Task: estimate the r2SCAN result for Ti3MoC3 in Cmcm.
Answer: net spin moment 0.00 μB per atom

Task: estimate the a hydrogen-like model (on r2SCAN's band mass) result for a substitutional aluminum impurity at the magnesium site (AlMg) in chalcopyrite MgSiAs2 (remark: a hydrogen-like estimate).
Answer: HSE06 donor ionization energy 0.04 eV and HSE06 energy separation between the deepest defect level and the nearest band edge 0.04 eV

Q: What does HSE06 give for rhombohedral CaZn(CO3)2 in R-3, no. 148?
A: The calculated minimum vertical gap between the valence and conduction bands is 7.11 eV.

Task: estimate the the study of a defect in HSE06 (with r2SCAN's lattice and size correction) result for Bi on Sn's site in SnGe4O9 in C2.
Answer: HSE06 donor ionization energy 1.85 eV, defect acceptor ionization energy E_A − E_V calculated with HSE06 3.23 eV and HSE06 energy separation between the deepest defect level and the nearest band edge 1.85 eV

Q: What does r2SCAN give for Lu2CH2 in P-3m1?
A: The calculated VBM–CBM gap is 0.00 eV.

Task: estimate the r2SCAN result for the (110) surface of Cr3IrN in Pm-3m.
Answer: work function φ 3.86 eV

Task: estimate the r2SCAN result for ScNi31 in I4/mmm.
Answer: calculated VBM–CBM gap 0.00 eV

Q: What does G0W0@r2SCAN (with r2SCAN's spin-orbit coupling added) give for AlAsO3 in Pnma?
A: The calculated direct QP gap (G₀W₀+SOC) is 5.43 eV and the lowest direct bandgap relative to the fundamental bandgap (one-shot GW with spin-orbit interaction) is 0.07 eV.

Q: What does r2SCAN give for L21 Fe2TaGa?
A: The volume per atom is 13.3 Å³ per atom.

Task: estimate the G0W0 with spin-orbit coupling result for triclinic Cs2PbO2 in P-1, no. 2.
Answer: calculated VBM–CBM gap 3.37 eV

Task: estimate the the study of a defect (r2SCAN+rVV10, against HSE06's band edges) result for a substitutional titanium impurity at the bismuth site (TiBi) in monoclinic BiS2 in C2/m, no. 12.
Answer: mid-gap defect formation energy in the most favourable chemical-potential limit 1.70 eV

Task: estimate the r2SCAN+rVV10 result for an orthorhombic NaTlBi4(201) slab in Cmcm, no. 63 (remark: perhaps lowered by a distortion).
Answer: surface energy per unit area 0.39 J/m²

Task: estimate the r2SCAN result for tetragonal Mn2NiPtSb2 in I-42d, no. 122.
Answer: density 9.06 g/cm³, formation energy with respect to competing phases 8 meV/atom, cohesive energy of the solid 4.12 eV/atom and electronic density of states at the Fermi level N(E_F) 0.31 per eV per atom

Q: What does HSE06 give for cubic BaSnO3 in Pm-3m, no. 221?
A: The volume per atom is 14.0 Å³ per atom.
Experiment gives it a volume of 13.87 Å³/atom (diffraction).

Q: What does r2SCANh give for a neutral O vacancy in CuCdVO4 in Cmcm?
A: The change in net magnetic moment per vacancy is 0.00 μB.

Task: estimate the r2SCAN result for the (110) surface of Ta in Im-3m.
Answer: adsorption energy E_ads of H at the r2SCAN level -1.09 eV, r2SCAN-calculated adsorption energy E_ads for OH -2.193 eV and difference in adsorption energy (H minus OH) at the r2SCAN level 1.10 eV